Computed values

SevenNet-l3i5+D3(BJ) (machine-learned potential) gives tetradymite-type Sb2SeTe2 (+0.75% shear strain between [11-20] and [0001]) (remark: without LO-TO splitting) a top optical phonon of 186 cm-1. As measured, unstrained Sb2SeTe2 (rhombohedral tetradymite-type, R-3m) has a highest zone-centre phonon of 168 cm⁻¹ (300 K, polarised micro-Raman).
PBE gives Co2Ho2Si (Fdd2, no. 43) an energy of formation of -0.52 eV/atom.
MACE-MPA-0 (machine-learned potential) predicts that beta-Ga2O3 (C2/m) (-0.75% biaxial strain in the (010) plane) has an energy relative to the unstrained cell of 1.177 meV/atom and a mean in-plane stress, positive in tension of -2.325 GPa.
LDA predicts that B2NP (P-6m2, no. 187) (on the lattice of B2NAs) (remark: doubtful) has an elastic constant C44 of 23.09 GPa and a Poisson's ratio (Hill average) of 0.340.
PBEsol gives InB3N2As2 (R3m) a volume of 12.3 Å³/atom.
PBEsol predicts that ScLiBa2O4 (P4/mmm, no. 123) (+0.5% biaxial strain in the (001) plane) has a strain normal to the (001) plane of -0.231 %.
PBEsol predicts that α-Co (P63/mmc, no. 194) (at 10 GPa) has a lowest optical phonon at the zone centre (negative if imaginary) of 174.9 cm⁻¹.
PBEsol predicts that CuCo2Ru (Imm2, no. 44) has a density of states within about 0.2 eV of the Fermi level of 1.287 states/eV per atom, a mean Fermi velocity of 2.122 10⁵ m/s, a spin polarisation near the Fermi level of -11.91 % and a largest spin moment on one atom of 1.328 μB.
r2SCAN predicts that a 2D form of VS2 (+3% uniaxial strain in its plane, at right angles to a shortest lattice vector) has a density of states within about 0.2 eV of the Fermi level of 0.815 states/eV per atom and a uniaxial stress, positive in tension of 2.559 N/m.
PET-MAD-S 1.6 (machine-learned potential) predicts that MgNaSb (P4/nmm, no. 129) (on the lattice of NaMgBi) has a bulk modulus of 23 GPa.
rigid-ion Morse (force field) predicts that AlScO3 perovskite (-3% uniaxial strain along [001]) has an energy relative to the unstrained cell of 9.167 meV/atom and a uniaxial stress, positive in tension of -10.10 GPa.
PBEsol gives PtCoFe (I4mm, no. 107) a resistivity times mean free path, ρλ (mean over directions) of 7.154 10⁻¹⁶ Ω m², a resistivity times mean free path, ρλ (in the basal plane) of 5.873 10⁻¹⁶ Ω m² and a resistivity times mean free path, ρλ (along c) of 12.69 10⁻¹⁶ Ω m².